Simulation summary

| Formula | Space group | Case | Functional | Remark | Result | observed |
|---|---|---|---|---|---|---|
| tetragonal SrHfO3 | - | - | PBE | - | computed energy band gap 4.19 eV | SrHfO3 (cubic perovskite, Pm-3m): band gap 6.1 eV |
| famatinite Cu3SbS4 | I-42m | tin substituting for antimony, 1 in 4 | r2SCAN | - | lattice parameter along the a axis 5.363 Å; cell length c 10.74 Å; average bond length at the dopant site (4 nearest neighbors) 2.429 Å; relative variation of the volume per atom -0.301 % | - |
| AuInSn | C2/m | (110) surface plane, 10.7 Å film | LDA | - | work function Φ 4.45 eV | - |
| ScOs2 | P63/mmc | - | r2SCAN | - | DOS within ~0.4 eV of E_F 0.838 states/eV per atom | - |
| NaCl-type LaAs | - | strontium substituting for lanthanum, 1 in 27 | revPBE | doubtful | DOS within ~0.4 eV of E_F 0.199 states/eV per atom | - |
| Sc2TiRu3 | P-3m1 | - | LDA | doubtful: it includes the strain energy of another functional's geometry | formation energy from the elements -0.64 eV atom⁻¹ | - |
| ordered AlAs0.8Sb0.2 | I-4m2 | neutral arsenic-site vacancy (site 2 of 2), 30-atom cell, from the pure elements | PBEsol | - | formation energy E_f 4.00 eV | - |
| SnPt2S6 | C2/m | sheet, 1 layer | rev-vdW-DF2 | - | energy of cleavage 0.28 J/m^2 | - |
| rocksalt ScN | - | - | PBEsol | - | cell volume per atom 11.1 Å3/atom | volume 10.94 Å³/atom (diffraction) |
| ScBC | P63/mmc | (11-20) surface, 4.4 Å film | r2SCAN | - | γ_surf 2.18 J/m^2 | - |
| KI | Fm-3m | (001) surface, 14.0 Å film | HSE06@PBE | - | computed energy band gap 4.94 eV | bulk KI (B1 (NaCl-type), Fm-3m): band gap 6.2 eV |
| HfZrW4 | F-43m | - | PBE | - | lattice parameter along the a axis 7.638 Å; mass per unit volume 14.98 g/cm³; ⟨d_NN⟩ 2.855 Å; average nearest-neighbor distance around W (CN = 6) 2.700 Å | - |